Computed values

SiGe [Imm2, #44] by DFT (PBE) → average volume per atom 21.9 Å^3/atom
ScAlO3 [R32], +0.5% uniaxial strain along [0001] by rigid-ion Morse (force field) → energy relative to the unstrained structure 0.230 meV/atom, σ (uniaxial, tension positive) 1.455 GPa
CrCS [Pmn21, #31], (001) in-plane biaxial strain of -0.8% by MACE-MPA-0 (machine-learned potential) (remark: doubtful: it relaxed to a cell whose proportions differ from the given one's by over 8%) → energy relative to the unstrained structure 0.687 meV/atom, average in-plane stress (tensile positive) -1.166 GPa
CdHgS2 [P-4m2], -2.25% biaxial strain in the (001) plane, other dimensions held by DFT (PBEsol) → nearest-neighbor distance averaged over all atoms 2.494 Å, minimum distance from Cd to its nearest neighbors 2.489 Å, longest Cd–X distance (X = first-shell neighbor) 2.489 Å
HfZrCl8 [P2], +3% biaxial strain in the (001) plane by HSE06@PBE → calculated band-gap energy 5.26 eV
CsCl-type CoSi by DFT-LDA → average volume per atom 10.2 Å^3/atom
YScO3 [Pm-3m, #221] by r2SCAN meta-GGA → average volume per atom 12.7 Å^3/atom
PdTe2 [P-3m1, #164] by r²SCAN+rVV10 → average volume per atom 24.6 Å^3/atom; vs measured: volume = 23.90 Å³/atom (113 K, diffraction)